Calculated properties

We ran r2SCAN+U on hexagonal NaMoO₂ (No. 194) and found that its mass density is 5.30 g/cm^3 and its energy above the convex hull of competing phases is 21 meV/atom.

We ran r2SCAN on the (010) orthorhombic Ta₃W₂B surface (No. 63) and found that its work function is 4.02 eV.

We ran r2SCAN, from the optical spectrum on cubic Ca₄BiSb₃ (No. 221) and found that its Drude plasma frequency is 3.66 eV.

We ran phonons alone in r2SCAN, at 300 K on hexagonal YZnSi (No. 187) (spin-orbit: if heavy) and found that its resistivity due to electron-phonon scattering at 300 K is 23.21 μΩ cm and its electron λ_mfp (300 K, r2SCAN, any SOC correction applied) is 7.1 nm.

We ran HSE06 on Al2S3 (R-3c) and found that its cell volume per atom is 17.1 Å^3/atom.

We ran r2SCAN on the (010) orthorhombic BaPb surface (No. 63) and found that its surface energy γ is 0.28 J m-2.

We ran r2SCAN on the (111) cubic TiSn₆O₈ surface (No. 216) and found that its surface energy γ is 0.42 J m-2.

When zircon-type uranium(IV) silicate is calculated with r2SCAN+U, the cell volume per atom is 12.8 Å^3/atom. Experiment gives USiO4 (I41/amd) a volume of 12.77 Å³/atom (diffraction).

We ran r2SCAN+rVV10, with independent particles on monoclinic Li₄CuAgSb₂ (No. 10) and found that its extinction coefficient κ of the film at a wavelength of 365 nm is 2.09 and its n (film, λ = 365 nm) is 3.10.

We ran r2SCAN+rVV10 on trigonal Li₂Sr₄Ca₇Si₄S₁₄ (No. 164) and found that its cell volume per atom is 23.1 Å^3/atom.

We ran r2SCAN+U on monoclinic V₂Mo₃O₁₄ (No. 13) and found that its cell volume per atom is 14.1 Å^3/atom.

We ran r2SCAN+D4 on ZrTe2S (P21/m) and found that its net spin moment is 0.00 μ_B/atom.

When monoclinic NaCu₃TiSe₄ (No. 8) is calculated with Boltzmann equation in r2SCAN, the off-diagonal share of the lattice thermal conductivity at 300 K from r2SCAN Boltzmann transport is 11.27 %, the κ_L anisotropy (max/min) at 300 K from the r²SCAN phonon BTE is 3.38, the 300 K lattice thermal conductivity (LTC) in the lowest-κ direction from r2SCAN Boltzmann transport calculations is 0.53 W m⁻¹ K⁻¹, the average relative linewidth ⟨Γ/ω⟩ at 300 K from the r2SCAN phonon Boltzmann equation is 3.51 % and the average κ_L at 300 K (BTE, r2SCAN) is 1.23 W m⁻¹ K⁻¹.

We ran r2SCAN, static, by perturbation theory on monoclinic Cs₂ZnTiO₄ (No. 4) and found that its maximum co-polarised NLO coefficient d in the static limit is 5.74 pm/V and its powder-averaged static SHG coefficient is 4.18 pm/V.

When PbVO3 (P4mm) is calculated with r2SCAN+U, the cell volume per atom is 13.7 Å^3/atom. As measured, it has a volume of 13.45 Å³/atom (90 K, diffraction).

We ran r2SCAN on cubic V₆PdBe (No. 200) and found that its E_form is -0.09 eV atom⁻¹.